Within r2SCAN, N_O in eitelite Na₂MgC₂O₆ (1 in 24) (remark: doubtful) is found to have a largest single-site spin moment (m_max) of 0.376 Bohr magnetons.
Within PW91, Bi₂FeAlO₆ (R3) is found to have a largest single-site spin moment (m_max) of 4.018 Bohr magnetons.
Within PBEsol, neutral Va_Cl in tetragonal yttrium oxychloride (P4/nmm) (24-atom cell) is found to have a largest single-site spin moment (m_max) of 0.123 Bohr magnetons.
Within r2SCAN, C_N in alpha-LiH₂N (I4̄) (25% C) (remark: doubtful: two programs disagree under PBEsol) is found to have a largest single-site spin moment (m_max) of 0.417 Bohr magnetons.
Within PBEsol, the (100) surface of rutile MoO2 (P42/mnm) (6.9 Å film) (remark: doubtful) is found to have a largest single-site spin moment (m_max) of 0.505 Bohr magnetons.
bcc iron(111) surface (Im3̄m) (4.0 Å film) was studied in PBEsol, where its largest single-site spin moment (m_max) equals 2.785 Bohr magnetons.
TiNbO4 (F222) was studied in r2SCAN, where its largest single-site spin moment (m_max) equals 0.372 Bohr magnetons.
V substituting for Ti (4-fold site) in ZrTiO4 (Cm) (25% V) was studied in PBEsol (remark: doubtful), where its largest single-site spin moment (m_max) equals 0.898 Bohr magnetons.
Within LDA, spinel CdCr2S4 (Fd-3m) is found to have a largest single-site spin moment (m_max) of 2.725 Bohr magnetons. When it is measured, the ordered moment is 3 μB (normal cubic spinel, single crystal, for Cr, 2 K, SQUID magnetometry).
Within rev-vdW-DF2, a 2D slab of rhombohedral chromium(III) bromide (3 layers) is found to have a largest single-site spin moment (m_max) of 2.905 Bohr magnetons.
S_Cl in CsRbCl₂ (P4/mmm) (1 in 16) was studied in PBEsol (remark: doubtful), where its largest single-site spin moment (m_max) equals 0.488 Bohr magnetons.
SrFe₂HfO₆ (R3) was studied in r2SCAN, where its largest single-site spin moment (m_max) equals 3.976 Bohr magnetons.